Simulation summary

## TlTaSBr4 (C2, No. 5)
vdW-DF-cx results
net magnetization: 0.00 Bohr magnetons per atom

## Li2ThTeO6 (P42/m, No. 84)
r²SCAN results
mass density: 6.28 g/cm^3
energy above the lowest-energy combination of other phases: 56 meV/atom
atomisation energy per atom: 5.22 eV/atom

## LiMg2Ni5B (I4mm, No. 107)
r²SCAN results
mass density: 5.79 g/cm^3
atomisation energy per atom: 4.03 eV/atom
electronic DOS g(E_F): 0.21 per eV per atom

## Fe5N4 (R3m)
r²SCAN results
largest atomic magnetic moment: 3.38 μB
μ_0M_s: 0.00 T

## Rb2LiMoF6 (Fm-3m, No. 225)
r2SCAN+U results
remark: the magnetic order is undecided
largest atomic magnetic moment: 1.75 μB
μ_0M_s: 0.00 T
energy of the lowest non-ferromagnetic order relative to the ferromagnetic state: 0.0 meV per magnetic atom

## K2MnCl3 (C2/m)
r2SCAN+U+rVV10 results
largest atomic magnetic moment: 4.41 μB
μ_0M_s: 0.00 T
energy of the lowest non-ferromagnetic order relative to the ferromagnetic state: -68 meV per magnetic atom

## Ti6PdSb2 (P-62m, No. 189)
r²SCAN results
shear modulus: 64 GPa
elastic modulus: 164 GPa

## HgH2 (Cmc21)
HSE results
calculated band gap: 3.43 eV

## Tl3HgBr5 (I4/mcm)
r2SCAN+rVV10 results
atomic volume: 31.6 A^3/atom

## Ca3HfTe2Br6 (R-3m, No. 166)
HSE results
calculated direct gap E_g^dir: 1.38 eV

## TaV2H2 (P-6m2, No. 187)
r²SCAN results
atomic volume: 10.0 A^3/atom

## LiBaAsP6 (R3)
r²SCAN results
net magnetization: 0.00 Bohr magnetons per atom

## Sm2O2Se (P-3m1, No. 164)
GGA-PBE results
remark: 4f moments left out
net magnetization: 0.00 Bohr magnetons per atom

## NaCo3O6 (C2/m, No. 12)
r2SCAN+U results
net magnetization: 0.00 Bohr magnetons per atom

## TiTaFe3Si (P63mc, No. 186)
r²SCAN results
net magnetization: 0.00 Bohr magnetons per atom

## Na4Ca5Mn2Te9 (C2/m, No. 12)
r²SCAN results
largest atomic magnetic moment: 4.19 μB
μ_0M_s: 0.00 T
energy of the lowest non-ferromagnetic order relative to the ferromagnetic state: -199.7 meV per magnetic atom

## Sr2BN2(N3) (P4/mmm, No. 123)
HSE results
calculated band gap: 3.07 eV

## CrAu2 (C2/m)
r²SCAN results
bulk modulus: 133 GPa

## stannite Cu2ZnSiTe4 (I-42m, No. 121)
HSEsol results
formation energy from the elements: -0.29 eV/atom

## Mn2FeRuGe2 (P-4m2, No. 115)
r²SCAN results
calculated band gap: 0.00 eV

## Mn3Ni2Al (P4/mmm, No. 123)
r²SCAN results
largest atomic magnetic moment: 3.72 μB
μ_0M_s: 0.74 T
unsigned degree of spin polarisation at E_F: 28 %
energy of the lowest non-ferromagnetic order relative to the ferromagnetic state: -122 meV per magnetic atom

## MnMoTeBr3 (Cmc21, No. 36)
r2SCAN+U+rVV10 results
largest atomic magnetic moment: 4.42 μB
μ_0M_s: 0.00 T
energy of the lowest non-ferromagnetic order relative to the ferromagnetic state: -67.7 meV per magnetic atom

## Co2P (Fm-3m, No. 225), no spin
r²SCAN results
mass density: 7.43 g/cm^3
atomisation energy per atom: 4.73 eV/atom
electronic DOS g(E_F): 0.445 per eV per atom
experiment: Co2P (Pnma): density = 7.55 g/cm³ (theoretical density)

## KRuO3 (R-3, No. 148)
HSE results
calculated direct gap E_g^dir: 2.20 eV

## Zr4CrSi3 (I4/mcm, No. 140)
r²SCAN results
net magnetization: 0.00 Bohr magnetons per atom

## cubic Laves phase ScNi2
r²SCAN results
bulk modulus: 156 GPa

## Lu2HgSe4 (Fd-3m, No. 227)
r2SCAN+rVV10 results
mass density: 7.52 g/cm^3
energy above the lowest-energy combination of other phases: 14 meV/atom
atomisation energy per atom: 4.52 eV/atom

## Li3Sc2Mg2B2 (P-6m2, No. 187)
r²SCAN results
bulk modulus: 41 GPa

## Tl3CoCl5 (P2221, No. 17)
r2SCAN+U results
atomic volume: 27.8 A^3/atom
experiment: Tl3CoCl5 (I4/mcm): volume = 28.62 Å³/atom (diffraction)

## Mn2VSe3 (R3m, No. 160), double counting: following, kelvin: 600
PBEsol+DMFT at 600 K results
magnetic-ion contribution to the states at the poorer edge of that gap: 39 %

## B6O (R-3m)
r²SCAN results
net magnetization: 0.00 Bohr magnetons per atom

## MnNbI6 (P312, No. 149), element: Nb
r2SCAN+U (U by linear response) results
r2SCAN+U band gap (own U, no V): 0.83 eV